Computed values

Q: What does DFT-PBEsol give for rhombohedral CrNaSe2(11-20) [#166] (film thickness 5.6 Å)?
A: The largest spin moment on one atom is 2.874 μB.

Q: What does DFT-PBE give for a neutral H interstitial in MgZnF4 [Cmmm] (under -2% of biaxial strain in the (001) plane ({001} on the underlying tetragonal axes), 24-atom cell) (remark: doubtful)?
A: The largest spin moment on one atom is 0.239 μB.

Task: estimate the DFT-PBEsol result for a neutral germanium monovacancy (VGe) (site 1 of 2) in tetragonal SiGe5N8 [#82] (supercell of 28 atoms) (remark: doubtful).
Answer: largest spin moment on one atom 0.258 μB

Q: What does DFT (LDA) give for a sheet of monoclinic MnCdCl4 [#12] (2 ML)?
A: The largest spin moment on one atom is 4.350 μB.

Q: What does DFT-PBEsol give for oxygen-site nitrogen (NO) (6-fold site) in tetragonal TiHfSr2O6 [#87] (doped with 16.7% nitrogen) (remark: doubtful)?
A: The largest spin moment on one atom is 0.479 μB.

Q: What does DFT (LDA) give for Mn2FeCo3P3 [Amm2]?
A: The largest spin moment on one atom is 2.417 μB.

Task: estimate the rev-vdW-DF2 result for rhombohedral Ag2ReCl6 [#148].
Answer: largest spin moment on one atom 2.261 μB

Task: estimate the DFT-HSE06 result for NbMnC [Pnc2].
Answer: largest spin moment on one atom 3.060 μB

Task: estimate the DFT-PBEsol result for triclinic FeNa4O4 [#2].
Answer: largest spin moment on one atom 2.928 μB
Experiment gives it an ordered moment of 3.36 μB (for Fe, 2 K, neutron powder diffraction).

Q: What does DFT-PBEsol give for the (010) surface of Li2MnO2F [Cc] (4.4 Å film)?
A: The largest spin moment on one atom is 2.827 μB.

Task: estimate the DFT-r2SCAN result for magnesium-site gold (AuMg) in spinel Rh2MgO4 (1 out of 8).
Answer: largest spin moment on one atom 0.098 μB

Q: What does DFT-PBEsol give for aluminum-site cadmium (CdAl) (site 1 of 2) in rhombohedral Al2InScO6 [#146] (1 out of 8)?
A: The largest spin moment on one atom is 0.089 μB.

Q: What does LDA+U give for monoclinic V2TiHfO8 [#6]?
A: The largest spin moment on one atom is 1.049 μB.

Task: estimate the DFT-PBE result for MgNi2O4 [I41/a].
Answer: largest spin moment on one atom 0.743 μB

Task: estimate the WC result for rutile MnF2 (remark: not the ground state).
Answer: largest spin moment on one atom 4.479 μB
Experimentally, it has an ordered moment of 5 μB (rutile, for Mn).

Task: estimate the rev-vdW-DF2 result for a sheet of rhombohedral NiClI [#160] (1 ML).
Answer: largest spin moment on one atom 1.303 μB